Compound	Space group	Case	Method	Remark	Atomic volume [Å³/atom]	expt.
SnAl2GeO6	R3	-	GGA-PBEsol	-	10.2	-
PbSi4Ge5	No. 160	-	PET-OMat-S (machine-learned potential)	-	23.9	-
Al2Cu4Pt	No. 160	-1.6% axial strain in the [0001] direction	EAM (force field)	-	13.4	-
Ba2ZrTiO6	P4/mmm	at 5 GPa	PET-MAD-S 1.6 (machine-learned potential)	-	13.4	-
Sn3Si5C4Ge4	P3m1	at 7.5 GPa	r²SCAN	-	16.6	-
BiKO2	No. 99	-	SevenNet-l3i5+D3(BJ) (machine-learned potential)	doubtful: it relaxed to a cell whose proportions differ from the given one's by over 8%	17.7	BiKO2 (C2/c): volume = 18.92 Å³/atom (diffraction)
ordered Hg0.5Mg0.5Se	No. 156	P3m1 site ordering, fraction of unlike pairs = 25%	GGA-PBEsol	-	27.6	-
Al7Sn	No. 123	-	PET-OMAD-S (machine-learned potential)	-	17.5	-
Ge7Se6Te	No. 12	at p = 3 GPa	LAK	-	23.6	-
WZrBi2O8	No. 5	under biaxial strain of +1.2% in the (010) plane	MACE-MPA-0 (machine-learned potential)	-	14.1	-
Cs2PtAuO6	Fm-3m	-	PET-OMat-S (machine-learned potential)	-	15.8	-
Ge7C	No. 38	-	PBE+SOC	-	21.3	-
cubic pyrochlore Nb2Cd2O7	-	-	MACE-MPA-0 (machine-learned potential)	-	13.4	volume = 12.67 Å³/atom (diffraction)
LuNbC2	R-3m	-	GGA-PBEsol	-	12.3	-
CSi7	No. 25	-	r²SCAN	-	17.3	-
Pb2Si	No. 44	-1.5% axial strain in the [100] direction	GGA-PBE	-	34.8	-